Calculated properties

crystal; space group; functional; result; lab value
GaCsGeTe4; C2; r²SCAN+rVV10; "crystal density 4.87 g/cm3; decomposition energy (negative if stable) 28 meV per atom; cohesive energy per atom 3.08 eV atom⁻¹"; -
Cu2MgGd2; P4/mbm; PBE; formation energy per atom -0.24 eV atom⁻¹; -
YLiSe2; R-3m; r²SCAN+D4; "crystal density 4.60 g/cm3; decomposition energy (negative if stable) -54 meV per atom"; -
pyrite-type MgO2; -; PBE0; "calculated E_g^dir 7.47 eV; crystal density 3.31 g/cm3; decomposition energy (negative if stable) 142 meV per atom"; "density = 3.3 g/cm³; MgO2 (Pa-3): optical gap = 4.41 eV (nanostructure, UV-Vis absorption)"
CoHfSc2; Cmcm; PBE; "crystal density 6.85 g/cm3; decomposition energy (negative if stable) 27 meV per atom; cohesive energy per atom 5.12 eV atom⁻¹; total DOS at the Fermi energy 0.97 per eV per atom"; -
LiBaGaF6; F-43m; PBE; calculated bandgap 6.32 eV; -
Rb2AuInI6; P1; HSE06; calculated E_g^dir 2.83 eV; -
NaCd2InS4; R-3m; r²SCAN+rVV10; cell volume per atom 22.8 A^3/atom; -
Mn2CaF6; P-3m1; r²SCAN+U; net magnetic moment μ 0.00 μB per atom; -
Hf2Y2O7; Cmmm; HSE06; formation energy per atom -3.52 eV atom⁻¹; -
CsInI4; F222; PBE; cell volume per atom 145.2 A^3/atom; CsInI4 (P21/c): volume = 47.41 Å³/atom (diffraction)
Mn3PN4; P-43m; r2SCAN; net magnetic moment μ 0.50 μB per atom; -
CaGe3; I4/mmm; r2SCAN; formation energy per atom -0.26 eV atom⁻¹; -
Os3W7B2C6; P-6m2; r2SCAN; net magnetic moment μ 0.00 μB per atom; -
ZnCuGdP2; P3m1; r2SCAN; "crystal density 6.45 g/cm3; decomposition energy (negative if stable) -39 meV per atom; cohesive energy per atom 4.13 eV atom⁻¹; total DOS at the Fermi energy 0.02 per eV per atom"; -
Mo5Li4O10; C2/m; r²SCAN+U; cell volume per atom 10.8 A^3/atom; -